DFT results

Task: estimate the r²SCAN result for La3Ni2O6 (space group I4/mmm).
Answer: mean atomic volume 13.7 Å³/atom
In experiments on it, the volume is 13.83 Å³/atom (298 K, diffraction).

Task: estimate the PET-OMat-S (machine-learned potential) result for Ni5Ge (space group C2/m, No. 12) (-1% biaxial strain in the (100) plane).
Answer: mean atomic volume 11.0 Å³/atom

Q: What does r2SCAN+rVV10 give for CrTlF6 (space group R-3, No. 148) (+0.75% biaxial strain in the (0001) plane)?
A: The mean atomic volume is 13.0 Å³/atom.

Q: What does r2SCAN+D3(BJ) give for C8H6Te2 (space group P21/c)?
A: The mean atomic volume is 13.4 Å³/atom.

Q: What does GGA-PBEsol give for VCu2NaS4 (space group P-42m, No. 111) (+1.2% uniaxial strain along [110])?
A: The mean atomic volume is 24.2 Å³/atom.

Task: estimate the rVV10 result for CSe2 (space group Cmce).
Answer: mean atomic volume 27.8 Å³/atom

Q: What does GGA-PBEsol give for MgSb2O6 (space group P-31m)?
A: The mean atomic volume is 11.7 Å³/atom.
When MgSb2O6 (P42/mnm) is measured, the volume is 10.97 Å³/atom (diffraction).

Q: What does EAM (force field) give for Fe7Co2 (space group P-3m1)?
A: The mean atomic volume is 11.6 Å³/atom.